Computed values

Al2InGaN4 in Amm2 by HSE06 -> calculated smallest direct gap 2.918 eV
TiHf<sub>2</sub>S<sub>4</sub>Se<sub>2</sub> in P3m1 by LDA (remark: doubtful: it includes the strain energy of another functional's geometry) -> energy of formation -1.48 eV per atom
AgCuHgGeTe4 in I-4 by LDA -> energy of formation -0.06 eV per atom
NiAl<sub>5</sub> in P4/mmm by OFR2 -> energy of formation -0.21 eV per atom
Al<sub>4</sub>PN<sub>2</sub>Sb in Pm by PBEsol -> calculated band gap 0.00 eV
BaAlGaPo4 in I222 by PBEsol (remark: doubtful: the gap is so narrow that the bands may be crossed or inverted) -> calculated smallest direct gap 0.687 eV
CdO in Fm-3m, +1.2% biaxial strain in the (001) plane by PET-OMat-S (machine-learned potential) (remark: without LO-TO splitting) -> top optical phonon 266 cm⁻¹ [measured: unstrained CdO (rocksalt, Fm-3m): highest zone-centre phonon 262 cm⁻¹ (infrared measurements)]
Mo<sub>3</sub>W<sub>5</sub> in P4/mmm by r2SCAN+SOC -> density of states within about 0.2 eV of the Fermi level 0.446 states/eV per atom
Ca<sub>4</sub>CsP<sub>2</sub>As in P4/mmm by r2SCAN -> density 2.542 g/cm³, mean distance to the nearest neighbour 3.024 Å, lattice constant a 5.011 Å, lattice constant c 11.19 Å, mean distance from the Ca site to its 8 nearest neighbours 3.241 Å
SnGe2SiS8 in P-4 by HSE06 (remark: doubtful) -> hole mass (harmonic mean over directions) 0.726 m_e
Ag<sub>2</sub>MgBaSi in I-4m2, on the lattice of BaMgAg2Al by PBEsol -> lowest optical phonon at the zone centre (negative if imaginary) 63.05 cm⁻¹
Sr<sub>2</sub>Li<sub>3</sub>NaS<sub>4</sub> in Cm by PET-OMat-S (machine-learned potential) -> energy of formation -1.60 eV per atom
alpha-CO by r2SCAN+D3(BJ) (remark: doubtful: two programs disagree under rVV10) -> volume 20.8 Å³ per atom
BiTa<sub>2</sub>K<sub>3</sub>O<sub>9</sub> in P-3m1, +2.25% biaxial strain in the (0001) plane, other dimensions held by r2SCAN -> mean in-plane stress, positive in tension 8.365 GPa
Ni<sub>3</sub>CoLa<sub>4</sub>Ca<sub>2</sub> in Cm, -2% biaxial strain in the (001) plane by r2SCAN -> lowest optical phonon at the zone centre (negative if imaginary) 43.22 cm⁻¹
Al3P2As in I-4m2 by PET-MAD-S 1.6 (machine-learned potential) -> bulk modulus 75 GPa
Zr<sub>3</sub>Se<sub>2</sub> in I4/mmm by rVV10 -> energy of formation -1.01 eV per atom
β-cristobalite SiO2 in I-42d, +4.5% biaxial strain in the (110) plane by PBEsol (remark: without LO-TO splitting) -> top optical phonon 1123 cm⁻¹ [measured: unstrained SiO2 (rutile (stishovite), P42/mnm): highest zone-centre phonon 967 cm⁻¹ (Raman scattering)]
GaAl<sub>2</sub>Ag<sub>3</sub>Au<sub>3</sub>Y<sub>3</sub> in Imm2, +1.2% uniaxial strain along [001] by PBEsol -> calculated band gap 0.00 eV
Al<sub>6</sub>Ir<sub>2</sub>CoTi<sub>3</sub> in Cmmm by r2SCAN -> mean distance from Ir to its 8 nearest neighbours 2.549 Å
SnHg<sub>7</sub> in Fm-3m by HSE12 -> volume 25.2 Å³ per atom
CuKCl<sub>2</sub> in I-42d, +0.75% biaxial strain in the (001) plane by r2SCAN -> static permittivity 9.3
Ag2ZnTiTe4 in I-4 by r2SCAN+SOC (remark: doubtful: it includes the strain energy of another functional's geometry) -> energy of formation -0.40 eV per atom
Au in Im-3m by r2SCAN -> volume 17.5 Å³ per atom [measured: Au (Fm-3m): volume 16.96 Å³/atom (diffraction)]